HSE06 predicts that AsMgPSn (I2$_1$2$_1$2$_1$, No. 24) has a V/N of 26.2 Å3/atom.
PET-MAD-S 1.6 (machine-learned potential) predicts that C$_3$SiZr$_8$ (R-3m, No. 166) (4 GPa) has a V/N of 18.3 Å3/atom.
MS0 gives Co$_3$Ge$_4$RuY$_2$ (P-4m2, No. 115) a V/N of 16.0 Å3/atom.
HSE06 gives GeO$_{14}$Sc$_4$Si$_3$ (R-3m, No. 166) a V/N of 9.3 Å3/atom.
PBEsol predicts that Cd$_3$S$_6$Te$_2$Zn$_5$ (P3m1, No. 156) has a V/N of 23.3 Å3/atom.
PBEsol gives Pb5S2Te3 (R-3m) a V/N of 30.1 Å3/atom.
PBEsol gives MgBr2 (Fm-3m) a V/N of 25.6 Å3/atom.
PET-OMat-S (machine-learned potential) gives Ge$_2$PbSi (Pmm2, No. 25) (under biaxial strain of +0.75% in the (001) plane) a V/N of 27.5 Å3/atom.
PET-OMAD-S (machine-learned potential) predicts that Cu$_2$STeTl$_2$ (Amm2, No. 38) has a V/N of 25.8 Å3/atom.
optB88-vdW gives AuCa$_2$Pt (Amm2, No. 38) a V/N of 23.8 Å3/atom.
PBEsol gives AsPd$_2$Rh$_2$Sb (P4mm, No. 99) (under uniaxial strain of -1% in the [110] direction) a V/N of 16.1 Å3/atom.
PBEsol predicts that HgCdSeTe (Pmn21) has a V/N of 31.3 Å3/atom.
PBEsol gives Au4In3Sb3 (P3m1) a V/N of 23.6 Å3/atom.
PBEsol gives GeHfY (I4/mmm, No. 139) a V/N of 21.8 Å3/atom.
rev-vdW-DF2 predicts that MoNbPtS$_6$ (P3m1, No. 156) has a V/N of 18.6 Å3/atom.
PBEsol predicts that Ga$_3$Hf$_2$ (Cmcm, No. 63) (under uniaxial strain of +0.75% in the [010] direction) has a V/N of 17.5 Å3/atom. In the lab, unstrained Ga3Hf2 (Fdd2) shows a volume of 17.53 Å³/atom (diffraction).
HSE06 predicts that tetragonal tungsten trioxide (P4/nmm, No. 129) has a V/N of 13.9 Å3/atom. When WO3 (P4/nmm) is measured, the volume is 13.83 Å³/atom (diffraction).
LDA+U predicts that Pr$_3$Sn (Pm-3m, No. 221) has a V/N of 30.4 Å3/atom.
PET-OMat-S (machine-learned potential) predicts that HfVSb (I4/mmm) has a V/N of 19.3 Å3/atom.
HSE06 gives LiLuNiPb (F-43m, No. 216) (under biaxial strain of +1.5% in the (001) plane) a V/N of 17.7 Å3/atom.
PBEsol predicts that antiperovskite Ba$_3$OSn (Pm-3m, No. 221) has a V/N of 31.8 Å3/atom. In experiments on it, the volume is 32.34 Å³/atom (diffraction).
r2SCAN+SOC predicts that AuCuSn (I4/mmm, No. 139) (under biaxial strain of +1% in the (001) plane) has a V/N of 18.1 Å3/atom.
PET-OMat-S+D3(BJ) (machine-learned potential) gives AlIn$_4$N$_5$ (Cm, No. 8) (under biaxial strain of -1% in the (001) plane) a V/N of 14.4 Å3/atom.
PET-OMat-S (machine-learned potential) gives Co$_2$CuNbTi (Ama2, No. 40) a V/N of 13.8 Å3/atom.